Simulation summary

Formula & Symmetry & System & lab value & Theory & Formation energy [eV per atom] \\
\hline
Pb$_{2}$Bi$_{2}$Se$_{5}$ & P$\bar{3}$m1 & - & - & HSE06+D3 & -0.50 \\
Ag$_{2}$InGaO$_{4}$ & P2/m & - & - & r2SCAN+rVV10 & -1.34 \\
spinel Lu$_{2}$CdS$_{4}$ & - & - & - & r²SCAN & -1.92 \\
Ca$_{3}$Pd$_{2}$Bi$_{3}$ & Cmcm & - & - & r2SCAN+rVV10 & -0.83 \\
Tb$_{6}$Ni$_{2}$Ga & Immm & - & - & r²SCAN & -0.38 \\
BaSr$_{5}$Nb$_{36}$O$_{96}$ & C2 & - & - & r²SCAN & -2.97 \\
Lu15GaO16Se8 & Cm & - & - & r2SCANh & -3.24 \\
ScAgIn$_{2}$ & P4/mmm & - & - & r²SCAN & -0.36 \\
Fe$_{5}$Pt$_{3}$ & P4/mmm & - & - & r²SCAN & -0.26 \\
MnNbCl$_{6}$ & P$\bar{3}$1c & - & - & r2SCAN+U+rVV10 & -1.53 \\
YTaGe & P4/nmm & - & - & LDA & -0.66 \\
Ti₃AgN & Pm3̄m & - & - & r²SCAN & -0.87 \\
A7 Sb & - & no spin & Sb (amorphous, IV, explosive): formation enthalpy = 0.11 eV/atom (298 K, relative to crystalline Sb III) & r2SCAN+rVV10 & 0.00 \\
MgNiGe & Pnma & - & - & OFR2 & -0.37 \\
Tl3VSe2S2 & Fmm2 & - & - & r2SCAN+rVV10 & -0.68 \\
Li$_{14}$ZnNb$_{14}$O$_{42}$ & R3 & no spin & - & r²SCAN & -2.71 \\
OsNb$_{15}$N$_{20}$ & Cm & - & - & r²SCAN & -1.10 \\
Cs3Ag2F6 & I4/mmm & - & - & r2SCAN+rVV10 & -2.24 \\
O′3-type Na$_{3}$Co$_{2}$SbO$_{6}$ & - & - & - & r²SCAN & -1.62 \\
Gd$_{6}$Zn$_{23}$ & Fm$\bar{3}$m & - & - & r²SCAN & -0.33 \\
Ta$_{2}$O$_{3}$(TeO$_{3}$)$_{2}$ & P2$_{1}$/c & - & - & HSE06 & -2.04 \\
LiScBr$_{4}$ & P2/m & - & - & r2SCAN+rVV10 & -1.87 \\
Pt$_{2}$Cu & Pnma & - & - & r²SCAN & -0.13 \\
CaSc$_{2}$O$_{4}$ & Pnma & - & - & HSE06 & -3.53 \\
rock-salt BaO & Fm-3m & - & formation enthalpy = -548.2 kJ/mol, or -2.841 eV/atom (298 K, Kubaschewski thermochemical tables) & r2SCAN+rVV10 & -2.83 \\
UPt3 & P63/mmc & - & - & r²SCAN & -0.88 \\
beta-CuB₄O₇ & - & - & - & r2SCAN+U+rVV10 & -2.35 \\
La$_{2}$SnTe & R$\bar{3}$m & - & - & r2SCAN+rVV10 & -1.42 \\
Cu$_{24}$Sn$_{3}$RuW$_{4}$S$_{32}$ & I$\bar{4}$2m & - & - & r²SCAN & -0.42 \\
Li2CuIn2 & R-3m & - & - & r²SCAN & -0.24 \\
Mn$_{2}$Pd$_{3}$ & Cmmm & - & - & r²SCAN & -0.48 \\
SrSmAlO$_{4}$ & I4mm & - & - & r2SCAN+rVV10 & -3.52 \\